Calculated properties

Compound & Symmetry & System & Functional & Remark & Result & measured \\
\hline
ZnHgS$_2$ & Pmn2$_1$ & (001) plane strained biaxially by -1.5% & HSE & - & lattice parameter a 3.951 Å; unit-cell parameter b 6.908 Å; cell parameter along the c axis 6.955 Å; density 5.775 g/cm^3; mean NN distance 2.387 Å; minimum first-shell distance around Zn 2.355 Å & - \\
K$_{2}$O$_{4}$RbRe & I$\bar{4}$, no. 82 & +0.8% biaxial strain in the (001) plane & DFT-LDA & - & computed E$_g$^dir 2.005 eV & - \\
Cs$_3$NaMoWO$_8$ & P3m1 & (0001) plane strained biaxially by -0.5% & GGA-PBEsol & - & static k value 9.4 & - \\
LuScTe2BrCl & Pmm2 & +3% biaxial strain in the (001) plane, other dimensions held & r2SCAN+D3(BJ) & - & computed E$_g$^dir 1.419 eV & - \\
LaCeIr$_2$Ga$_6$ & Amm2 & (001) plane strained biaxially by +2% & HISS & - & computed band gap 0.00 eV & - \\
Cd$_4$ZnTe$_5$ & I$\bar{4}$m2 & - & PET-OMat-S+D3(BJ) (machine-learned potential) & without LO-TO splitting & ω$_{max}$(Γ) 178 cm^-1 & - \\
Sr$_3$Fe$_2$O$_5$ & Immm & - & LDA+U & - & DOS within ~0.2 eV of E$_F$ 0.072 states/eV per atom; spin polarization P close to the Fermi level 66.66 %; largest atomic spin magnetic moment 3.680 μB & ordered moment = 2.76 μB (for Fe, at 1.4 K, by neutron diffraction, on a powder) \\
BaNi$_3$Cu$_2$ & P6/mmm & - & MACE-MPA-0 (machine-learned potential) & - & elastic constant C$_{44}$ 44.56 GPa; polycrystalline Poisson's ratio ν (Hill average) 0.310; isotropic aggregate V$_P$ 4.219 km s⁻¹; polycrystalline shear wave velocity 2.214 km s⁻¹; elastic Debye temperature θ$_D$ 292.3 K & - \\
CuHg2AlS4 & I-42m & on the lattice of CuHg2AlSe4 & r2SCANh+SOC & - & computed E$_g$^dir 0.769 eV & - \\
cadmium germanium nitride (CdGeN$_2$) & I$\bar{4}$2d & ε$_{biax}$ = +1.6% in the (001) plane, all other strains zero & DD-r2SCANH & - & computed band gap 1.88 eV & - \\
Au2Br3Cl & Pm & at 8 GPa & HSE06+D3(BJ) & - & V/N 20.6 Å³ per atom & - \\
ZrIn$_3$ & I4/mmm & - & r²SCAN & - & DOS within ~0.2 eV of E$_F$ 0.330 states/eV per atom; Fermi-surface average of v$_F$ 6.862 10⁵ m/s & - \\
TiTaVRh & F-43m & - & PET-OMAD-S (machine-learned potential) & - & V/N 14.9 Å³ per atom & - \\
L10 VIr & P4/mmm & - & HSE & - & V/N 13.4 Å³ per atom & volume = 14.00 Å³/atom (diffraction) \\
CsNaSn$_2$O$_3$ & C2 & - & GGA-PBEsol & - & K$_0$ 16 GPa & - \\
KSr$_3$Zn$_2$ & P4mm & - & SevenNet-0 (machine-learned potential) & without LO-TO splitting & ω$_{max}$(Γ) 108 cm^-1 & - \\
SrHfNb$_2$O$_8$ & P$\bar{3}$m1 & - & PET-OMat-S (machine-learned potential) & without LO-TO splitting & ω$_{max}$(Γ) 922 cm^-1 & - \\
TlIn4I4Br & Immm & - & r²SCAN & - & ΔE$_f$ -0.71 eV atom⁻¹ & - \\
Ba$_2$Ga$_3$Sn & Pmm2 & - & GGA-PBEsol & - & K$_0$ 42 GPa & - \\
sodium nitrite (NaNO$_2$) & Imm2 & at 10 GPa & PET-OMat-S (machine-learned potential) & - & lowest zone-center optical phonon frequency (negative if imaginary) 179.7 cm^-1 & - \\
cadmium silicon phosphide chalcopyrite & - & +1.2% uniaxial deformation along [110] & GGA-PBEsol & - & lowest zone-center optical phonon frequency (negative if imaginary) 64.10 cm^-1 & - \\
Cd$_2$Hg$_3$Se$_5$ & R3m & - & MACE-MPA-0 (machine-learned potential) & without LO-TO splitting & ω$_{max}$(Γ) 172 cm^-1 & - \\
ScW$_2$Si$_2$ & P4/mbm & - & PET-MAD-S 1.6 (machine-learned potential) & - & lowest zone-center optical phonon frequency (negative if imaginary) 72.06 cm^-1 & - \\
CsPbBiI6 & P312 & - & PET-MAD-S 1.6 (machine-learned potential) & without LO-TO splitting & ω$_{max}$(Γ) 121 cm^-1 & - \\
Sc2InF7 & Cmmm & - & r²SCAN & - & V/N 14.3 Å³ per atom & - \\
magnesium boron nitride (Mg$_3$BN$_3$) & P4/mmm & +2.4% uniaxial deformation along [110] & PET-OMat-S (machine-learned potential) & - & strain energy per atom 2.092 meV per atom; uniaxial stress (tension positive) 2.530 GPa & - \\
BaNi$_2$Si & Pmmn & - & SevenNet-l3i5 (machine-learned potential) & - & Voigt–Reuss–Hill shear modulus 22.75 GPa; Hill-averaged Young's modulus 60.62 GPa; polycrystalline Poisson's ratio ν (Hill average) 0.332; isotropic aggregate V$_P$ 3.938 km s⁻¹; polycrystalline shear wave velocity 1.974 km s⁻¹; elastic Debye temperature θ$_D$ 242.4 K & - \\
SnGe$_3$O$_4$ & P1 & - & r2SCAN+rVV10 & - & highest zone-center phonon frequency of the computed cell 595.7 cm^-1; mixing enthalpy with respect to Pca21 GeO and Pca21 SnO -8.832 meV per atom & - \\
Hg$_3$SSe$_2$ & P3m1 & at 2 GPa & PET-OMat-S (machine-learned potential) & - & lowest zone-center optical phonon frequency (negative if imaginary) 16.66 cm^-1 & - \\
CdHg$_3$S$_3$Se & R3m & - & GGA-PBEsol & without LO-TO splitting & ω$_{max}$(Γ) 278 cm^-1 & - \\
ZnSiS$_3$ & R$\bar{3}$ & - & HSE & - & K$_0$ 36 GPa & - \\
HfZrMoAu & P4mm & in the unit cell of HfZrMoRh & r²SCAN & - & ρ(300 K) 21.9 micro-ohm cm & - \\